Simulation summary

SCAN predicts that PdNi$_{5}$Al$_{6}$ (C2/m) has a computed band-gap energy of 0.00 eV.
GGA-PBE gives Fe$_{2}$SeTe (Pmmn) a computed band-gap energy of 0.00 eV.
LDA gives MgZn$_{2}$O$_{3}$ (Cm) (+1.5% biaxial strain in the (001) plane, other dimensions held) a computed band-gap energy of 1.51 eV. In experiments on MgZn2O3 (alloy, P63mc), the band gap is 3.99 eV (film, optical transmission).
PBE0@PBE gives In$_{2}$Ga$_{2}$Se$_{3}$Te (P3m1) a computed band-gap energy of 1.53 eV.
GGA-PBE predicts that LaMnCrIr$_{2}$As$_{12}$ (P$\bar{1}$) has a computed band-gap energy of 0.00 eV.
GW (G0W0@PBE) predicts that hexagonal LiO (P63/mmc) (-0.5% uniaxial strain along [11-20]) has a computed band-gap energy of 5.31 eV. When unstrained LiO (P63/mmc) is measured, the optical gap is 3.0 eV (powder, 295 K, UV/Vis diffuse reflectance).
HSE gives ZnSnN2 (R3m) a computed band-gap energy of 0.00 eV.
PBE+SOC predicts that B20 osmium monosilicide has a computed band-gap energy of 0.20 eV. When it is measured, the band gap is 0.34 eV (cubic).
HSE06@PBE gives SnGe$_{5}$N$_{8}$ (R$\bar{3}$m) (-0.8% biaxial strain in the (11-20) plane) a computed band-gap energy of 2.68 eV.
HSE gives SnSi$_{3}$Ge$_{4}$ (Cm) (Cm order with 46% unlike pairs) a computed band-gap energy of 0.68 eV.
HSE06@PBE predicts that MgCd$_{2}$SnO$_{4}$ (Amm2) (+1% uniaxial strain along [010]) has a computed band-gap energy of 1.21 eV.
HSE gives HgSnSeTe (P4/mmm) a computed band-gap energy of 0.00 eV.
PBE+D3(BJ) predicts that InGe$_{2}$TaTe$_{8}$ (Cm) (+1.5% uniaxial strain along [010], other dimensions held) has a computed band-gap energy of 0.00 eV.
GGA-PBEsol predicts that SiGe (Amm2) has a computed band-gap energy of 0.24 eV. In the lab, Si0.5Ge0.5 (alloy, amorphous) shows an optical gap of 1.45 eV (film, hydrogenated a-Si,Ge:H, about 50 at.% Ge, glow discharge, Tauc plot).
WC predicts that a sheet of MgSc2Se4 has a computed band-gap energy of 1.44 eV.
mBJ predicts that sodium tetrathiophosphate (Na$_{3}$PS$_{4}$) (P$\bar{4}$2$_{1}$c) (at 3 GPa) has a computed band-gap energy of 3.16 eV.
GW (G0W0@PBE) predicts that YScAlN$_{3}$ (P3m1) (+1.5% biaxial strain in the (0001) plane, other dimensions held) has a computed band-gap energy of 1.14 eV.
GGA-PBE predicts that In$_{3}$NPAs (Imm2) (+2.25% shear strain between [010] and [001]) has a computed band-gap energy of 0.00 eV.
HSE predicts that AlB$_{2}$N$_{3}$ (R32) has a computed band-gap energy of 3.44 eV.
GW (G0W0@LDA) gives tetragonal barium titanium oxide a computed band-gap energy of 3.38 eV. Experiment gives it a band gap of 3.3 eV (n-type).
GGA-PBEsol predicts that a 2D slab of Ga$_{6}$Te$_{3}$SeS$_{2}$ has a computed band-gap energy of 1.47 eV.
AM05 gives AlB$_{6}$N$_{4}$Sb$_{3}$ (Cm) a computed band-gap energy of 0.00 eV.
WC gives Fe$_{13}$Sn$_{3}$ (Pm$\bar{3}$m) a computed band-gap energy of 0.00 eV.
revTPSS gives Cs$_{2}$HgSe (Pm$\bar{3}$m) a computed band-gap energy of 0.35 eV.
r2SCAN0 gives Ga$_{2}$NCl (P$\bar{6}$m2) a computed band-gap energy of 1.58 eV.
PBE+D3 gives InGa2N3 (P63mc) a computed band-gap energy of 0.48 eV.
r2SCAN0 gives 1T-hafnium(IV) selenide (+1.5% biaxial strain in the (0001) plane) a computed band-gap energy of 1.88 eV. Experiment gives unstrained HfSe2 (P-3m1) a band gap of 1.13 eV.
PBE0@PBE gives diamond cubic Si (Fd-3m) a computed band-gap energy of 1.73 eV. Experiment gives Si (Fd-3m) a band gap of 1.12 eV (cubic, 298 K).
revPBE predicts that Rb4SnS4 (P-43m) has a computed band-gap energy of 1.95 eV.
r²SCAN predicts that HgZn$_{4}$Se$_{4}$Te (Imm2) (-1.2% biaxial strain in the (001) plane) has a computed band-gap energy of 0.78 eV.
HSE06@PBE gives yttrium orthotantalate (YTaO$_{4}$) (P$\bar{4}$m2) (at 6 GPa) a computed band-gap energy of 4.38 eV. In the lab, YTaO4 (phase not stated) shows an optical gap of 5.1 eV (undoped, absorption and luminescence spectra).
GW (G0W0@PBE) gives WMoS4 (P-6m2) (-2% biaxial strain in the (0001) plane) a computed band-gap energy of 1.32 eV. Experiment gives unstrained WMoS4 (alloy, P63/mmc) a band gap of 1.4 eV (photoluminescence at ambient conditions).